DFT results

According to DFT-PBEsol, the cesium sodium rhodium fluoride Cs2NaRhF6 (Fm-3m) (remark: without LO-TO splitting) has a highest optical phonon frequency at Γ of 510 cm-1.
According to DFT-PBEsol, LuIn3C6N12 (R3) has a directional harmonic mean hole mass ⟨1/m_h*⟩⁻¹ of 1.547 m_0, a Voigt–Reuss–Hill shear modulus of 28.66 GPa, a polycrystalline Young's modulus (Hill) of 76.76 GPa, an ω_max(Γ) of the simulation cell of 2226 cm-1, an energy of mixing ΔE_mix (reference states: Lu2C3N6 and In2C3N6, both in space group R-3c) of 5.392 meV/atom and a Voigt-Reuss-Hill Poisson ratio ν_VRH of 0.339.
At the optPBE-vdW level, Zr2TiS3H3Br3 (Cm) shows a calculated energy band gap of 1.38 eV.
At the DFT-PBEsol level, purple gold (AuAl2) shows a N(E) within ~0.2 eV of E_F of 0.304 states/eV per atom and a Fermi-surface average of v_F of 10.97 10⁵ m/s.
According to rVV10, SrNiCuAl intermetallic (R3m) has a N(E) within ~0.2 eV of E_F of 0.556 states/eV per atom and a Fermi-surface average of v_F of 5.565 10⁵ m/s.
According to DFT-PBEsol, MnAu2Ga intermetallic (Fm-3m) (uniaxial strain ε = +2.4% along [110]) has a calculated energy band gap of 0.00 eV.
At the DFT-HSE06 level, MgPtZnIn intermetallic (F-43m) (remark: without LO-TO splitting) shows a highest optical phonon frequency at Γ of 237 cm-1.
At the DFT-HSE06 level, La2PtGe3 (Imm2) shows a calculated energy band gap of 0.00 eV.
At the r2SCAN+D4 level, Ca4Cu4SbAs3 (I4mm) (at 20 GPa) shows a N(E) within ~0.4 eV of E_F of 0.107 states/eV per atom.
According to r2SCAN+D3(BJ), SnClBr3 (Cc) has a ΔE_f of -0.99 eV/atom.
At the TPSS level, CsTaOBrCl3 (P1) (remark: doubtful) shows a CBM effective mass of 2.59 m_0.
According to DFT-HSE06, the silver lead bromide Ag2PbBr4 (C2/m) (biaxial ε_∥ = +1.5%, (010) plane) has a mean atomic volume of 34.9 Å3/atom.
According to r2SCAN+rVV10, NiRe2O8 (nickel perrhenate) (P-3m1) (remark: doubtful) has a cell parameter along the c axis of 5.980 Å. When it is measured, c = 6.141 Å (single crystal, 295 K, single-crystal X-ray diffraction).
At the SevenNet-0 (machine-learned potential) level, the titanium zirconium carbide TiZr5C3 (R3) shows a mean atomic volume of 16.9 Å3/atom.
According to DFT-r2SCAN, Ca4In (I4/m) has a ΔE_f of -0.24 eV/atom.
According to DFT (LDA), Ga2C (P63/mmc) has a calculated energy band gap of 0.00 eV.